Q: What does PET-OMAD-S+D3(BJ) (machine-learned potential) give for ordered In0.5Ga0.5P0.5Sb0.5 in Pmm2 (-1.6% isotropic strain within the (001) plane)?
A: The lowest optical phonon at the zone centre (negative if imaginary) is 48.77 cm⁻¹.

Q: What does GGA-PBE give for WReS3Se in P3m1?
A: The magnetic moment is 0.0 μB/atom.

Task: estimate the PET-MAD-S 1.6 (machine-learned potential) result for CsSbSe2 in P2/c.
Answer: shear modulus (Hill average) 3.99 GPa, Young's modulus (Hill average) 10.75 GPa, Poisson's ratio (Hill average) 0.347, longitudinal speed of sound in a polycrystal 1.996 km/s, transverse speed of sound in a polycrystal 0.965 km/s and elastic Debye temperature 94.44 K

Task: estimate the GGA-PBEsol result for silver tantalate in R-3c.
Answer: formation energy -2.0 eV/atom

Q: What does rev-vdW-DF2 give for ordered SnS0.25Se0.75 in Pm?
A: The formation energy is -0.5 eV/atom.

Q: What does GW (G0W0 from LDA) give for cubic perovskite potassium niobium oxide (-2% isotropic strain within the (001) plane)?
A: The calculated smallest direct gap is 3.384 eV.

Q: What does rSCAN give for ordered In0.875Al0.125N in Pm (-0.5% isotropic strain within the (001) plane)?
A: The calculated smallest direct gap is 0.360 eV.

Task: estimate the DFT-LDA result for ScTlF4 in P4/mmm (ε = +3% along [001], all other strain components zero).
Answer: energy relative to the unstrained cell 3.173 meV/atom and uniaxial stress, positive in tension 2.460 GPa

Task: estimate the GGA-PBEsol result for ordered In0.25Ga0.25Al0.5N in Pm (+2.25% isotropic strain within the (010) plane).
Answer: electron effective mass 0.18 m_e

Q: What does PET-OMat-S+D3(BJ) (machine-learned potential) give for B3P2As in Imm2?
A: The bulk modulus is 149 GPa.

Q: What does GFN1-xTB (tight binding) give for ordered Sn0.25Ge0.625Si0.125 in P3m1 (-1.6% isotropic strain within the (0001) plane)?
A: The volume is 25 Å³/atom.

Q: What does PBE+D3 give for a two-dimensional structure of phosphorus?
A: The ionization potential is 5.2 eV.

Q: What does PBE+D3(BJ) give for SnBi in Fm-3m ([110] axis strained uniaxially by -1%)?
A: The energy relative to the unstrained cell is 0.211 meV/atom and the uniaxial stress, positive in tension is -0.228 GPa.

Q: What does SevenNet-0 (machine-learned potential) give for RuHfN2 in P-3m1?
A: The volume is 12 Å³/atom.

Task: estimate the DFT-LDA result for bismuth oxyselenide in I4/mmm (under 3 GPa).
Answer: electron effective mass 0.16 m_e
Experiment gives Bi2O2Se (I4/mmm) at ambient pressure an electron mass of 0.37 m_e (along c).

Task: estimate the r²SCAN+D3(BJ) result for hcp Cd in P63/mmc.
Answer: bulk modulus 55 GPa
When it is measured, the bulk modulus is 47.7 GPa.